First-principles data

Calculations on beta-HfNBr in R-3m with r2SCAN+rVV10 yield a volume of 18.3 Å³/atom. When HfNBr (Pmmn) is measured, the volume is 21.12 Å³/atom (diffraction).
Calculations on Ni$_{6}$InSi in P4/mmm with DFT (LDA) yield a volume of 11.1 Å³/atom.
Calculations on Y2RhSi in Amm2 with DFT-r2SCAN yield a volume of 21.9 Å³/atom.
Calculations on LiSn$_{4}$Se$_{5}$ in I4/m with r2SCAN+rVV10 yield a volume of 25.0 Å³/atom.